| formula | symmetry | system | method | remark | result | experiment |
|---|---|---|---|---|---|---|
| vanadium ruthenium silicide (V<sub>3</sub>Ru<sub>4</sub>Si) | R-3m | (11-26) facet | r2SCAN | - | surface energy per unit area 2.8 J/m² | - |
| HgAg<sub>2</sub>GeSe<sub>3</sub>S | Cm | - | r2SCAN+rVV10 | - | magnetic moment per atom 0.0 μB/atom | - |
| Pd-Cu compound Pd<sub>3</sub>Cu<sub>5</sub> | Im-3m | - | r2SCAN | - | modulus of rigidity 51 GPa; Young's modulus (Y) 139 GPa | - |
| Fe<sub>2</sub>B<sub>2</sub>O<sub>5</sub> (iron(II) pyroborate) | P-1 | - | r2SCAN+U | - | formation energy from the elements -2.2 eV per atom | - |
| BaSrCeHfO6 | P-1 | - | r2SCAN | - | formation energy from the elements -3.5 eV per atom | - |
| Zn2V3O8 | P63mc | - | HSE06 | - | elastic modulus E at the HSE06 level 133 GPa; modulus of rigidity 49 GPa; bulk modulus of elasticity 166 GPa; longitudinal wave velocity 6.81 km/s | - |
| indium vanadium oxide (In<sub>3</sub>VO<sub>6</sub>) | Ia-3 | double counting: following, bands: r2scan, kelvin: 600 | r2SCAN+DMFT at 600 K | - | magnetic-ion contribution to the states at the poorer edge of the DMFT gap (0 if there is no gap or a wide band sets it) 79 % | - |
| Na4CuO3 | Cc | - | r2SCAN+U | - | modulus of rigidity 18 GPa; Young's modulus (Y) 48 GPa | - |
| zinc-blende boron monoarsenide (3 1 1) | - | - | PBEsol | may be polar | surface energy per unit area 1.7 J/m² | - |
| Ba3In2O6 | I4/mmm | light: lamp, lifetime: 1, gap: G0W0, bands: semilocal | a photovoltaic cell's simulation (drift-diffusion, with G0W0's gap and AMSET on r2SCAN's bands) | - | power conversion efficiency under lamp illumination 0.047 %; Voc (lamp illumination) 1.22 V; J<sub>sc</sub>/P<sub>in</sub> under the lamp 0 mA/W; fill factor under lamp illumination 79 % | - |
| calcium zinc arsenide (CaZn<sub>2</sub>As<sub>2</sub>) | P-3m1 | - | r2SCAN+rVV10 | - | cell volume per atom 21 A^3/atom | volume = 21.03 Å³/atom (diffraction) |
| zirconium tin carbide MAX phase (20-21) | - | - | r2SCAN | - | surface energy per unit area 1.7 J/m² | - |
| SnMg<sub>2</sub>SiN<sub>4</sub> | I-42m | - | r2SCAN | - | modulus of rigidity 87 GPa; Young's modulus (Y) 221 GPa | - |
| Sr3Ni4In4 | I-43m | - | LDA | - | density 6.84 g cm⁻³; E<sub>hull</sub> (compound itself excluded from the hull) -4 meV per atom; DOS at the Fermi level 0.63 per eV per atom | - |
| CdFeS<sub>2</sub>O<sub>8</sub> | C2/m | - | r2SCAN+U | - | cell volume per atom 12 A^3/atom | - |
| MgGeAsP | I2<sub>1</sub>2<sub>1</sub>2<sub>1</sub> | - | r2SCAN+rVV10 | - | cell volume per atom 23 A^3/atom | - |
| Fe5Ge2 | R-3m | - | r2SCAN | - | density 8.20 g cm⁻³; E<sub>hull</sub> (compound itself excluded from the hull) 51 meV per atom; cohesive energy 4.46 eV per atom; DOS at the Fermi level 0.45 per eV per atom | - |
| Rb4As2S5 | Cc | (100) surface, another cut | r2SCAN | - | surface energy per unit area 0.2 J/m² | - |
| iron gallium silicide (FeGaSi) | Fddd | - | r2SCAN | - | formation energy from the elements -0.1 eV per atom | - |
| CrB-type vanadium monoboride (1 3 0) | - | - | r2SCAN | - | surface energy per unit area 4.1 J/m² | - |
| Sc5Ru4Pb | P4/mmm | - | derived from VASP (r2SCAN) and from the RPA on formation and cohesion (on r2SCAN's orbitals) | - | RPA correction to the DFT formation energy 0.07 eV per atom | - |
| Li2Nd3In4 | Amm2 | (111) surface | r2SCAN | - | surface energy per unit area 1.1 J/m² | - |
| Co<sub>2</sub>C (dicobalt carbide) | Pnnm | - | r2SCAN | the crystal is unstable | negative of the reaction energy (−ΔE<sub>r</sub>) with solid S 1.40 eV per S atom | - |
| magnesium mercury cadmium sulfide (MgHgCd<sub>2</sub>S<sub>4</sub>) | I-42m | - | the RPA on the bulk modulus (on r2SCAN's orbitals) | - | B<sub>0</sub> (RPA) 62.8 GPa | - |
| Co<sub>2</sub>GeP (0 0 1) | Pmn2<sub>1</sub> | no spin | r2SCAN | - | surface energy per unit area 2.0 J/m² | - |
| lithium mercury tin selenide (Li<sub>2</sub>HgSnSe<sub>4</sub>) | I-42m | - | r2SCAN | - | formation energy from the elements -0.8 eV per atom | - |
| sodium magnesium hydride (Na<sub>2</sub>MgH<sub>4</sub>) | I4/mmm | - | r2SCAN+rVV10 | - | cell volume per atom 12 A^3/atom | - |
| TiLi<sub>2</sub>TeO<sub>6</sub> | Pnn2 | - | HSE06 | - | theoretical E<sub>g</sub> (direct) 4.23 eV | band gap = 3.67 eV |
| SnZnCu<sub>2</sub>Se<sub>2</sub>S<sub>2</sub> (1 0 1) | Fmm2 | - | r2SCAN | may be polar | surface energy per unit area 0.5 J/m² | - |
| GdB<sub>3</sub>O<sub>6</sub> (gadolinium metaborate) | C2/c | - | r2SCAN | - | modulus of rigidity 45 GPa; Young's modulus (Y) 122 GPa | - |
| CaLi<sub>2</sub>SiSe<sub>4</sub> | I-42m | - | r2SCAN | - | modulus of rigidity 19 GPa; Young's modulus (Y) 50 GPa | - |
| Fe-Co-Ni compound FeCo<sub>4</sub>Ni<sub>4</sub> | I4/mmm | (1 1 0) facet | r2SCAN | - | work function φ 4.5 eV | - |